LDA predicts that cubic CaPbScIn (F-43m, No. 216) (remark: without LO-TO splitting) has a top zone-centre optical mode of 189 cm-1.
HSE06+D3(BJ) gives rhombohedral Ta<sub>2</sub>CTe<sub>2</sub> (R-3m, No. 166) (at the lattice parameters of Ta<sub>2</sub>CSe<sub>2</sub>) (remark: without LO-TO splitting) a top zone-centre optical mode of 669 cm-1.
PBEsol gives wurtz-stannite Cu<sub>2</sub>CdSiSe<sub>4</sub> (-1% strain applied along the [100] axis) (remark: without LO-TO splitting) a top zone-centre optical mode of 407 cm-1.
PBEsol gives tetragonal LuInV<sub>2</sub>O<sub>8</sub> (I-4, No. 82) (remark: without LO-TO splitting) a top zone-centre optical mode of 818 cm-1.
MACE-MPA-0 (machine-learned potential) predicts that α-tantalum hemicarbide (remark: without LO-TO splitting) has a top zone-centre optical mode of 574 cm-1.
PET-MAD-S 1.6 (machine-learned potential) gives tetragonal AgSbSn<sub>2</sub> (P4/mmm, No. 123) (remark: doubtful: it relaxed to a cell whose proportions differ from the given one's by over 8%; without LO-TO splitting) a top zone-centre optical mode of 104 cm-1.
PBEsol predicts that cubic Ba<sub>3</sub>AlO (Pm-3m, No. 221) (remark: without LO-TO splitting) has a top zone-centre optical mode of 154 cm-1.
r2SCAN gives rhombohedral Rb<sub>4</sub>MgP<sub>2</sub> (R-3m, No. 166) (remark: without LO-TO splitting) a top zone-centre optical mode of 473 cm-1.
HSE06 predicts that tetragonal Pb<sub>2</sub>TiNbO<sub>6</sub> (P4/mmm, No. 123) (biaxial ε<sub>∥</sub> = +2%, (001) plane) (remark: without LO-TO splitting) has a top zone-centre optical mode of 643 cm-1.
LDA+SOC predicts that cubic Fr<sub>2</sub>NaTlF<sub>6</sub> (Fm-3m, No. 225) (remark: without LO-TO splitting) has a top zone-centre optical mode of 458 cm-1.
HSE06 gives tetragonal VRu<sub>2</sub>Zn (P4/mmm, No. 123) (at a pressure of 8 GPa) (remark: without LO-TO splitting) a top zone-centre optical mode of 311 cm-1.
MACE-MPA-0+D3(BJ) (machine-learned potential) predicts that tetragonal GdVO<sub>4</sub> (gadolinium vanadate) (P4/nbm, No. 125) (-2% strain applied along the [110] axis) (remark: without LO-TO splitting) has a top zone-centre optical mode of 787 cm-1. Measurements on unstrained GdVO4 (I41/a) find a highest zone-centre phonon of 830 cm⁻¹ (Raman).
HSE06 predicts that orthorhombic Cd<sub>3</sub>ZnTe<sub>3</sub>S (Pmm2, No. 25) (+2% strain applied along the [001] axis) (remark: without LO-TO splitting) has a top zone-centre optical mode of 251 cm-1.
r2SCAN predicts that tetragonal Ca<sub>2</sub>SrHf<sub>2</sub>O<sub>7</sub> (I4/mmm, No. 139) (remark: without LO-TO splitting) has a top zone-centre optical mode of 761 cm-1.
LDA gives tetragonal Rb<sub>2</sub>HfBr<sub>6</sub> (I4/m, No. 87) (remark: without LO-TO splitting) a top zone-centre optical mode of 216 cm-1.
HSE06 gives Gd2Si2O7 (C2/m) (+0.75% biaxial strain in the (100) plane) (remark: without LO-TO splitting) a top zone-centre optical mode of 1074 cm-1.
PBEsol gives hexagonal Hf<sub>2</sub>GeN (P6<sub>3</sub>/mmc, No. 194) (remark: without LO-TO splitting) a top zone-centre optical mode of 548 cm-1.
SevenNet-0 (machine-learned potential) predicts that orthorhombic HfZr<sub>2</sub>MoN<sub>4</sub> (Pmmm, No. 47) (remark: without LO-TO splitting) has a top zone-centre optical mode of 476 cm-1.
HSE06 predicts that GaAl3N3As (P3m1) (remark: without LO-TO splitting) has a top zone-centre optical mode of 735 cm-1.
LDA gives cubic ZrNi<sub>4</sub>Sn (F-43m, No. 216) (remark: without LO-TO splitting) a top zone-centre optical mode of 376 cm-1.
PBEsol+D3(BJ) predicts that antifluorite magnesium silicide (biaxial ε<sub>∥</sub> = +3%, (110) plane) (remark: without LO-TO splitting) has a top zone-centre optical mode of 296 cm-1. In the lab, unstrained Mg2Si (Fm-3m) shows a highest zone-centre phonon of 266.9 cm⁻¹ (300 K, infrared-active TO mode).
LDA predicts that trigonal SnGe (P3m1, No. 156) (at a pressure of 4.5 GPa) (remark: without LO-TO splitting) has a top zone-centre optical mode of 258 cm-1.
PET-OMat-S (machine-learned potential) predicts that Hg5S2Se3 (I-4m2) (remark: without LO-TO splitting) has a top zone-centre optical mode of 222 cm-1.
PBEsol predicts that beta-tellurium trioxide (biaxial ε<sub>∥</sub> = -3%, (11-20) plane) (remark: without LO-TO splitting) has a top zone-centre optical mode of 820 cm-1.
HSE06 predicts that tetragonal SnAgSb (P4/nmm, No. 129) (remark: without LO-TO splitting) has a top zone-centre optical mode of 109 cm-1.
PET-OMat-S (machine-learned potential) predicts that SnSi3Ge6 (Cm) (at 8 GPa) (remark: without LO-TO splitting) has a top zone-centre optical mode of 431 cm-1.
PET-OMat-S (machine-learned potential) gives tetragonal LuMo<sub>2</sub>Si<sub>2</sub> (I4/mmm, No. 139) (remark: without LO-TO splitting) a top zone-centre optical mode of 468 cm-1.
PBEsol gives trigonal Gd<sub>3</sub>Te<sub>2</sub>Se (P-3m1, No. 164) (remark: not the ground state; without LO-TO splitting) a top zone-centre optical mode of 182 cm-1.
MACE-MPA-0 (machine-learned potential) gives orthorhombic HfTaAl (Ima2, No. 46) (remark: doubtful: it relaxed to a cell whose proportions differ from the given one's by over 8%; without LO-TO splitting) a top zone-centre optical mode of 311 cm-1.
HSE06+D3 gives orthorhombic Sb2Se3 (Pnma) (-2% biaxial strain in the (010) plane) (remark: without LO-TO splitting) a top zone-centre optical mode of 239 cm-1. In the lab, Sb2Se3 (Pnma) shows a highest zone-centre phonon of 213 cm⁻¹ (at 300 K, by Raman spectroscopy, on a single crystal).
r2SCAN predicts that rhombohedral In<sub>7</sub>As<sub>2</sub>Sb<sub>5</sub> (R3m, No. 160) (-0.75% strain applied along the [11-20] axis) (remark: without LO-TO splitting) has a top zone-centre optical mode of 208 cm-1.
PBEsol predicts that CoCuTi2 (Imm2) (on the lattice of CoCuAl2) (remark: without LO-TO splitting) has a top zone-centre optical mode of 350 cm-1.